Simulation summary

crystal; symmetry; case; measured; theory; remark; result
Sc3Ni2Ga; P4/mmm; -; -; DFT-r2SCAN; -; "lattice constant a 3.184 Å; lattice constant c 9.850 Å; density 5.354 g/cm³; mean distance to the nearest neighbour 2.745 Å"
tetragonal MgPtPd2; P4/mmm; +1% biaxial strain in the (001) plane; -; DFT-r2SCAN; -; "lattice constant a 3.991 Å; lattice constant c 3.832 Å; density 11.76 g/cm³; mean distance to the nearest neighbour 2.767 Å; shortest distance from Pt to its first shell of neighbours 2.767 Å; longest distance from Pt to its first shell of neighbours 2.822 Å"
tetragonal CaClAt; P4/nmm; -; -; HSE06+D3; -; "lattice constant a 4.647 Å; lattice constant c 8.265 Å; density 5.312 g/cm³; mean distance to the nearest neighbour 3.090 Å; mean distance from Cl to its 4 nearest neighbours 2.860 Å"
tetragonal Au2Cu; I4/mmm; -; -; DFT-r2SCAN; -; "lattice constant a 2.889 Å; lattice constant c 11.18 Å; density 16.28 g/cm³; mean distance to the nearest neighbour 2.674 Å"
trigonal GaAl2BP4; P3m1; -; -; DFT-r2SCAN; -; "lattice constant a 3.699 Å; lattice constant c 12.35 Å; density 2.932 g/cm³; mean distance to the nearest neighbour 2.219 Å"
Ti3CoIr2Al6; Cmmm; at 5 GPa; -; DFT-r2SCAN; -; "lattice constant a 4.038 Å; lattice constant b 12.11 Å; lattice constant c 6.901 Å; density 7.370 g/cm³; mean distance to the nearest neighbour 2.566 Å; shortest distance from Ir to its first shell of neighbours 2.498 Å"
Sr2Sc2O5; C2/m; -; -; DFT-r2SCAN; -; "lattice constant a 11.48 Å; lattice constant b 4.149 Å; lattice constant c 6.102 Å; density 4.320 g/cm³; mean distance to the nearest neighbour 2.113 Å; β of the conventional cell 114.1 °"
tetragonal VFePt2; P4/mmm; -; -; DFT-r2SCAN; doubtful; "lattice constant a 3.847 Å; lattice constant c 3.819 Å; density 14.60 g/cm³; mean distance to the nearest neighbour 2.710 Å"
orthorhombic NbMoAs2; Imm2; -; -; DFT-r2SCAN; -; "lattice constant a 3.382 Å; lattice constant b 3.433 Å; lattice constant c 11.60 Å; density 8.350 g/cm³; mean distance to the nearest neighbour 2.581 Å"
rhombohedral In4GaP3Sb2; R3m; +0.8% biaxial strain in the (11-20) plane; -; DFT-r2SCAN; -; "lattice constant a 4.313 Å; lattice constant c 53.53 Å; density 5.037 g/cm³; mean distance to the nearest neighbour 2.597 Å; shortest distance from Sb to its first shell of neighbours 2.664 Å; longest distance from Sb to its first shell of neighbours 2.837 Å"
rhombohedral NaRuF6; R-3; -; a = 5.31, c = 14.77 Å (powder XRD); DFT-r2SCAN; doubtful: two programs disagree under PBEsol; "lattice constant a 5.232 Å; lattice constant c 14.72 Å"
tetragonal In2GaPSb2; I-4m2; -; -; DFT-r2SCAN; -; "lattice constant a 4.378 Å; lattice constant c 18.65 Å; density 5.332 g/cm³; mean distance to the nearest neighbour 2.632 Å"